{"compound": "oP10-CrB4", "method": "r²SCAN", "bulk modulus K [GPa]": 282, "expt.": "bulk modulus 230 GPa (powder, high-pressure X-ray diffraction)"}
{"compound": "InSiSe3", "space_group": "P-31m", "method": "derived from DFT (r2SCAN)", "band gap of the r2SCAN starting point for G0W0 [eV]": 1.55}